DFT-PBE predicts that monoclinic Ni₃Bi₄ (space group C2/m, no. 12) has a lattice constant a of 13.02 Å, a lattice constant b of 4.185 Å, a lattice constant c of 5.795 Å, a density of 11.16 g/cm³, a mean distance to the nearest neighbour of 2.737 Å and a β of the conventional cell of 107.4 °.
PET-OMat-S (machine-learned potential) gives hexagonal SrMg₃ (space group P6₃/mmc, no. 194) an energy of formation of -0.01 eV/atom.
PBE0@PBE gives orthorhombic InI (space group Cmcm, no. 63) a calculated smallest direct gap of 2.280 eV.
DFT (LDA) predicts that InAlN2 (space group R3m) (remark: doubtful: it includes the strain energy of another functional's geometry) has an energy of formation of -1.00 eV/atom.
DFT-PBE gives the trigonal Au₃AgIn (11-20) surface (space group P3m1, no. 156) (6.9 Å film) a work function of 4.57 eV.
PBE+D3(BJ) predicts that a neutral S vacancy (next to 1 Mo and 2 Ti) in TiMo2ReS8 (space group Pmm2) (24-atom cell) has a mean outward shift of the defect site's first shell of neighbours of 0.135 Å and a largest shift of a host atom of 0.328 Å.
DFT-PBE predicts that a nanosheet of orthorhombic GeSe (3 layers) has an electron affinity of 3.51 eV. As measured, GeSe (Pnma) has an electron affinity of 4.27 eV (ionisation energy less the band gap).
DFT (LDA) gives the (11-20) surface of AlBAs2 (space group R3m) (9.1 Å film) an electron affinity of 4.75 eV.
DFT-r2SCAN gives a neutral O interstitial in θ-Al2O3 (space group C2/m) (30-atom cell) a largest shift of a host atom of 0.339 Å.
DFT-PBEsol predicts that cubic Li₆VBr₂Cl₆ (space group Fm-3m, no. 225) has a net moment of 0.20 μB/atom.
SevenNet-0 (machine-learned potential) predicts that the (11-20) surface of sudburyite (PdSb) (6.1 Å film) has a surface energy of 0.60 J/m2.
DFT (LDA) predicts that Cd substituting for In (site 2 of 3) in In3GaP2As2 (space group P1) (1 in 12) (remark: doubtful: it includes the strain energy of another functional's geometry) has a substitution energy of 0.80 eV.
DFT (LDA) predicts that monoclinic PdPTe (space group Cm, no. 8) has a shortest distance between two atoms of 2.377 Å.
MACE-MPA-0 (machine-learned potential) gives Al2FeCo3 (space group P-3m1) a shear modulus (Hill average) of 100.3 GPa, a Young's modulus (Hill average) of 256.2 GPa, a highest zone-centre vibration of the computed cell of 328.9 cm⁻¹ and an energy of mixing from FeCo and AlCo in the Pm-3m structure of 21.25 meV/atom.
PBE+D3 gives substitutional As on the Se site in trigonal In₄TeSeS₂ (space group P3m1, no. 156) (1 in 4) (remark: doubtful: it includes the strain energy of another functional's geometry) a substitution energy of 1.44 eV.
DFT-PBEsol gives the orthorhombic ordered Hf₀.₅Zr₀.₅O₂ (010) surface (space group Pmmn, no. 59) (3.6 Å film) a surface energy of 0.97 J/m2.
MACE-MPA-0 (machine-learned potential) gives Mg2SnSiN4 (space group Pc) an energy of formation of -0.81 eV/atom.
DFT-PBE gives orthorhombic Nb₃CN₂ (space group Immm, no. 71) a volume of 11.0 Å³/atom.
DFT-PBE predicts that monoclinic ordered Ta₀.₅Nb₀.₅Al₃ (space group C2/m, no. 12) (remark: doubtful: it includes the strain energy of another functional's geometry) has an energy of formation of -0.37 eV/atom.
DFT (LDA) gives rhombohedral Sc₂SeTe₂ (space group R-3m, no. 166) (remark: doubtful: it includes the strain energy of another functional's geometry) an energy of formation of -1.36 eV/atom.
DFT-PBEsol gives substitutional Pt on the Co site (12-fold site) in tetragonal EuCo₉Si₂ (space group I4₁/amd, no. 141) (1 in 18) (remark: doubtful) a density of states within about 0.4 eV of the Fermi level of 1.588 states/eV per atom and a spin polarisation near the Fermi level of 0.29 %.
DFT-PBE gives the (11-20) surface of CdZnS2 (space group P3m1) (6.0 Å film) a mean distance to the nearest neighbour of 2.357 Å, a distance between the film's outermost nuclei of 4.443 Å and a shortest distance between two atoms of 2.268 Å.
DFT-r2SCAN predicts that a neutral Mo vacancy in trigonal TaMoS₃Se (space group P3m1, no. 156) (24-atom cell) has a density of states within about 0.4 eV of the Fermi level of 0.506 states/eV per atom.
DFT-r2SCAN gives the monoclinic ordered Sc₀.₅Al₀.₅N (010) surface (space group Cm, no. 8) (10.1 Å film) an electron affinity of 1.66 eV.
SCAN gives substitutional Hf on the Ti site in orthorhombic TiW (space group Cmmm, no. 65) (25% Hf) a density of states within about 0.4 eV of the Fermi level of 1.159 states/eV per atom.
DFT-PBE gives a nanosheet of rhombohedral HfZr₂Se₆ (space group R-3, no. 148) (2 layers) a hole mass (harmonic mean over directions) of 0.182 m_e.
SCAN predicts that a neutral Ge vacancy (next to 3 Si and 1 Sn) in trigonal ordered Sn₀.₁₂₅Ge₀.₆₂₅Si₀.₂₅ (space group P3m1, no. 156) (32-atom cell, from the pure elements) has a defect formation energy of 1.62 eV.
DFT-PBEsol predicts that substitutional Ni on the Co site in rhombohedral RhCo (space group R-3m, no. 166) (1 in 16) has a density of states within about 0.4 eV of the Fermi level of 1.431 states/eV per atom, a spin polarisation near the Fermi level of -19.54 % and a largest spin moment on one atom of 1.731 μB.
DFT-PBE predicts that substitutional Cl on the O site (site 3 of 3) in orthorhombic TiRu₃O₈ (space group Cmmm, no. 65) (1 in 16) has a density of states within about 0.4 eV of the Fermi level of 0.607 states/eV per atom.
PBE+D3(BJ) predicts that TaMoS2Te2 (space group P3m1) (remark: doubtful) has a density of states within about 0.4 eV of the Fermi level of 0.453 states/eV per atom.
MACE-MPA-0+D3(BJ) (machine-learned potential) predicts that substitutional Te on the Se site in monoclinic Cd₃S₂Se (space group C2, no. 5) (1 in 4) has a substitution energy of 0.64 eV.
DFT (LDA) predicts that monoclinic PdNb₂S₆ (space group C2/m, no. 12) (remark: doubtful: it includes the strain energy of another functional's geometry) has an energy of formation of -0.96 eV/atom.